DFT-LDA gives beta-AgMgSb a bulk modulus K of 66 GPa.

PET-OMat-S (machine-learned potential) predicts that Lu2CuGa8 [P4/mmm] has a minimum optical phonon frequency ω_min at the Γ point (imaginary modes negative) of 53.93 cm⁻¹.

GGA-PBEsol predicts that orthorhombic zinc germanium dinitride (-1.5% biaxial strain in the (001) plane) has a lattice parameter along the a axis of 5.377 Å, a unit-cell parameter b of 6.324 Å, a unit-cell edge length c of 5.239 Å, a ρ of 6.191 g cm⁻³, a mean nearest-neighbour distance of 1.892 Å and a shortest bond length from Zn to its first coordination sphere of 1.995 Å. When ZnGeN2 (Pna21) is measured, a = 5.467, b = 6.446, c = 5.191 Å (powder XRD, on the paper's own axes).

GGA-PBE predicts that NiAuP3 [C2/m] has a highest spin moment of any atom of 0.000 μB.

GGA-PBE gives tetragonal Sr₂ZrRuO₆ [#87] (at 3 GPa) a N(E) within ~0.2 eV of EF of 0.245 states/eV per atom, a spin polarization near the Fermi level of -98.11 % and a highest spin moment of any atom of 1.456 μB.

HSEsol predicts that tetragonal Pb₃Sn₂ZnSe₆ [#99] has a computed minimum direct energy gap of 0.519 eV.

GGA-PBE predicts that Mo [Im-3m] has a single-crystal elastic constant C44 of 102.6 GPa. Experiment gives it a C44 of 109 GPa (single crystal, 293 K).

PBE+D3(BJ) predicts that trigonal elemental selenium (at 1.5 GPa) has a ρ of 5.660 g cm⁻³, a mean nearest-neighbour distance of 2.456 Å and a shortest Se–X distance (X any atom) of 2.456 Å. Measurements on Se (grey, P3121) at ambient pressure find a density of 4810 kg/m³.

GGA-PBEsol predicts that PdNiGeSi [P4mm] has a volume per atom of 13.4 Å³/atom.

r2SCAN meta-GGA gives monoclinic ordered Ga₀.₅Al₁.₅O₃ [#8] a lattice parameter along the a axis of 11.91 Å, a unit-cell parameter b of 2.933 Å, a unit-cell edge length c of 5.679 Å, a ρ of 4.260 g cm⁻³, a mean nearest-neighbour distance of 1.814 Å and a β (conventional cell) of 104.2 degrees.

GGA-PBEsol predicts that orthorhombic NbSe₂F [#38] (at 2 GPa) has a largest Se–ligand distance in the first coordination shell of 2.523 Å and a volumetric change of -4.782 %.

r2SCAN meta-GGA gives monoclinic TiSn₃S₄Se₄ [#8] a hole effective mass (harmonic mean over directions) of 0.791 m₀.

PET-MAD-S 1.6 (machine-learned potential) predicts that orthorhombic CsAlBrF₂ [#44] (remark: without LO-TO splitting) has a highest-frequency Γ mode without LO–TO splitting of 756 cm⁻¹.

GGA-PBE gives a freestanding sheet of ordered BiSbSe₁.₅Te₀.₅S a computed minimum direct energy gap of 0.928 eV.

GGA-PBEsol predicts that triclinic TaSbO₅ [#1] (P1 order with 67% unlike pairs) has a ρ of 6.600 g cm⁻³, a mean nearest-neighbour distance of 1.927 Å, a lattice parameter along the a axis of 5.446 Å, a unit-cell parameter b of 6.772 Å and a unit-cell edge length c of 8.579 Å.

MACE-MPA-0 (machine-learned potential) predicts that trigonal CoInNi [#156] has a volume per atom of 14.8 Å³/atom.